Calculated properties

Al2BaBi2O7 (space group R32, No. 155), Sn incorporated on the Bi sublattice (SnBi), 1 in 8; HISS (remark: doubtful); calculated largest energy gap near the Fermi level 2.389 eV
ordered In0.25Ga0.75P0.25As0.75 (space group R3m, No. 160); DD-RSH-CAM; calculated largest energy gap near the Fermi level 0.858 eV; calculated energy gap between occupied and unoccupied states 0.858 eV
InGa3Sb4 (space group R3m), neutral In-on-Ga antisite (site 6 of 6), 48-atom cell; HSE; calculated largest energy gap near the Fermi level 0.393 eV; calculated energy gap between occupied and unoccupied states 0.393 eV; vs lab value: undoped Ga0.75In0.25Sb (alloy, F-43m): band gap = 0.5 eV (polycrystal, 300 K, electrical and optical)
K2O2Pd (space group Cmc21, No. 36), neutral O-site vacancy (VO) (7-fold site), 30-atom cell; r2SCAN+D3(BJ); calculated largest energy gap near the Fermi level 1.444 eV; calculated energy gap between occupied and unoccupied states 1.444 eV
Fe2O5Zr (space group Cmcm, No. 63), neutral Fe-site vacancy (VFe), 48-atom cell; HSE; calculated largest energy gap near the Fermi level 1.735 eV; calculated energy gap between occupied and unoccupied states 1.735 eV; net spin magnetisation per cell 2 Bohr magnetons; maximum site-projected spin moment 4.142 Bohr magnetons
ferroelectric orthorhombic O2Zr, Hf incorporated on the Zr sublattice (HfZr), 1 in 8; r²SCAN; calculated largest energy gap near the Fermi level 4.389 eV; calculated energy gap between occupied and unoccupied states 4.389 eV; vs lab value: undoped O2Zr (P21/c): band gap = 5.5 eV
ordered In0.4Ga0.6P (space group C2, No. 5); GGA-PBEsol; calculated largest energy gap near the Fermi level 1.217 eV; calculated energy gap between occupied and unoccupied states 1.217 eV; vs lab value: In0.4Ga0.6P (alloy, F-43m): optical gap = 1.85 eV (continuous film 3-3.5 nm thick on GaP(111), made by In ion implantation and annealing, optical absorption edge extrapolation)
HLi3O4Te (space group P21/m, No. 11); DD-r2SCANH; calculated largest energy gap near the Fermi level 6.697 eV; calculated energy gap between occupied and unoccupied states 6.697 eV
HfPt4S4Se6 (space group C2/m); PBE0-1/3; calculated largest energy gap near the Fermi level 1.794 eV; calculated energy gap between occupied and unoccupied states 1.794 eV
Mg3NiO4 (space group Cmmm, No. 65); r2SCAN50; calculated largest energy gap near the Fermi level 9.385 eV; calculated energy gap between occupied and unoccupied states 9.385 eV; maximum site-projected spin moment 1.831 Bohr magnetons
Al2O3 (space group Pbcn, No. 60); LMBJ; calculated largest energy gap near the Fermi level 7.518 eV; calculated energy gap between occupied and unoccupied states 7.518 eV; vs lab value: Al2O3 (R-3c): band gap = 8.8 eV
pyrite-type MgO2, Se incorporated on the O sublattice (SeO), 1 in 32; r²SCAN; calculated largest energy gap near the Fermi level 3.561 eV; calculated energy gap between occupied and unoccupied states 3.561 eV; vs lab value: MgO2 (Pa-3): optical gap = 4.41 eV (nanostructure, UV-Vis absorption)
CdC2O4 (space group P21/c), Si substituting for C, 25% Si; r2SCAN+D3(BJ)-ATM; calculated largest energy gap near the Fermi level 2.882 eV; calculated energy gap between occupied and unoccupied states 2.882 eV
6H-CSi, Cr incorporated on the Si sublattice (CrSi) (site 3 of 3), 1 in 24; HSE; calculated largest energy gap near the Fermi level 2.519 eV; calculated energy gap between occupied and unoccupied states 2.519 eV; net spin magnetisation per cell 2 Bohr magnetons; maximum site-projected spin moment 2.144 Bohr magnetons; vs lab value: undoped CSi (6H, P63mc): band gap = 3.05 eV (approximate)
MnAlSi (space group Pnma); DD-PBE0+SOC; calculated largest energy gap near the Fermi level 0.909 eV; calculated energy gap between occupied and unoccupied states 0.909 eV
Cu2CdSnS4 (space group Pmn21); EV93; calculated largest energy gap near the Fermi level 0.771 eV; calculated energy gap between occupied and unoccupied states 0.419 eV; vs lab value: Cu2CdSnS4 (tetragonal, I-42m): band gap = 1.39 eV